Ba2PdCu [R3m] | r2SCAN+rVV10 | cell volume per atom: 36.2 Å^3/atom
KCu7S4 [P1] | HSE06 | calculated bandgap: 1.46 eV
Si9P4S12 [I-43m] | r²SCAN | crystal density: 2.15 g/cm^3 | energy relative to competing phases: 4 meV atom⁻¹ | cohesive energy E_c: 4.23 eV per atom
Tl8RuP7O16F16 [Amm2] | r2SCAN+rVV10 | cell volume per atom: 16.6 Å^3/atom
LiMg2Al2PTe4 [P21] | r²SCAN | energy relative to competing phases: 50 meV atom⁻¹
VNi [P4/mmm] | r²SCAN | particle elongation (Gibbs–Wulff construction): 1.03 | degree of flatness of the equilibrium particle shape: 1 | area fraction of the dominant facet family in the Wulff shape: 35 % | area-weighted mean surface energy from the Wulff construction: 2.91 J/m^2 | E_form (5 nm NP): 0.080 eV per atom | sphericity Ψ of the equilibrium particle shape: 0.96
Cu16CdZn7Si7PoTe32 [P-42m] | HSEsol | crystal density: 5.93 g/cm^3 | energy relative to competing phases: 13 meV atom⁻¹
AgNpO4 [Pbcm] | HSE06 | calculated bandgap: 2.09 eV
KTlBa5Nb8O26 [Cm] | r²SCAN (remark: with most of the surface rearranged) | area fraction of the dominant facet family in the Wulff shape: 81 %
CuBe2AlTe4 [Pmn2_1], (010) face | r2SCAN+rVV10 | surface energy γ: 0.46 J/m^2
ZrTiSi3Se [Cmcm] | r²SCAN | magnetic moment: 0.00 μB per atom
PbO2 [I4_1/amd] | r²SCAN | area-weighted mean surface energy from the Wulff construction: 0.64 J/m^2 | degree of flatness of the equilibrium particle shape: 1 | particle elongation (Gibbs–Wulff construction): 1.43 | E_form (5 nm NP): -0.799 eV per atom
Sc6As5Se [P-6m2] | r²SCAN | magnetic moment: 0.00 μB per atom
HfNb4O8 [P6_3/mmc] | r²SCAN | G: 114 GPa | Young's modulus (Y): 279 GPa
PtCu [P4/mmm], (201) face | r²SCAN | surface energy γ: 1.87 J/m^2
Lu2Ge2O7 [C2/m] | HSE06 | cell volume per atom: 13.7 Å^3/atom; vs measured: Lu2Ge2O7 (P41212): volume 12.57 Å³/atom (diffraction)
HgSn15S16 [Cmc2_1] | r2SCAN+rVV10 | crystal density: 5.24 g/cm^3 | energy relative to competing phases: 21 meV atom⁻¹ | cohesive energy E_c: 3.67 eV per atom
Be6CdH12 [R-3] | r2SCAN+rVV10 | energy of the next band above the CBM at the same k-point, relative to the CBM: 1.08 eV | minimum eigenvalue of the hole effective-mass tensor: 1.50 m_0 | effective hole mass m_h* along the direction of largest mass: 1.98 m_0 | splitting between the spin-up and spin-down valence band maxima: 0.00 eV
CaZnO2 [Pnma] | r2SCANh | calculated minimum direct band gap: 3.60 eV | crystal density: 4.83 g/cm^3 | energy relative to competing phases: 37 meV atom⁻¹
Fe2Co2NiAl5 [R-3m], (11-20) face | RPBE | DFT-RPBE adsorption energy E_ad of molecularly adsorbed N2: -0.81 eV
ZnMo2O4 [Fd-3m] | r2SCAN+U | area-weighted mean surface energy from the Wulff construction: 1.68 J/m^2 | degree of flatness of the equilibrium particle shape: 1 | particle elongation (Gibbs–Wulff construction): 1 | sphericity Ψ of the equilibrium particle shape: 0.96 | E_form (5 nm NP): -1.722 eV per atom
NaLa2Sc3 [P-3m1] | r²SCAN (remark: the magnetic order is undecided) | magnetic moment: 0.06 μB per atom
NaBaO3 [C2/m] | a learned potential, harmonic, on a structure that the potential relaxed and DFT didn't | minimum optical mode frequency at Γ from a machine-learning force field (MLFF, imaginary modes negative): 69 cm⁻¹ | highest Γ-point phonon frequency without LO-TO splitting (machine-learning potential): 870 cm⁻¹ | lowest cell-doubling zone-boundary phonon frequency (MLIP, imaginary modes shown as negative): 33 cm⁻¹ | MLIP minimum phonon frequency ω_min (negative if imaginary, otherwise 0): 0 cm⁻¹ | maximum phonon frequency (machine-learning potential): 873 cm⁻¹ | average phonon frequency from a machine-learning interatomic potential: 262 cm⁻¹
BiSbO2S [P2_1/m] | G0W0 with spin-orbit coupling | calculated bandgap: 2.01 eV
Mg29Ga2Te32 [P-42m], (221) face | r2SCAN+rVV10 | surface energy γ: 0.55 J/m^2
KTa2S4 [Pmmn] | r²SCAN | cell volume per atom: 22.5 Å^3/atom
KSr3Cu3Si5 [P3m1] | r2SCAN+rVV10 | G: 21 GPa | Young's modulus (Y): 57 GPa
WMoTe4 [Pnma] | vdW-DF-cx | cell volume per atom: 24.7 Å^3/atom
GeSeS [I2_12_12_1] | HSE06 | calculated minimum direct band gap: 2.91 eV
Ni11Fe2O14 [Pmma] | HSE06 | calculated minimum direct band gap: 2.35 eV | crystal density: 6.38 g/cm^3 | energy relative to competing phases: 21 meV atom⁻¹
Sc2Rh3Hg2 [P4/mmm] | r²SCAN | magnetic moment: 0.00 μB per atom
CuAl2VN4 [I-42m] | r²SCAN | formation energy: -1.02 eV per atom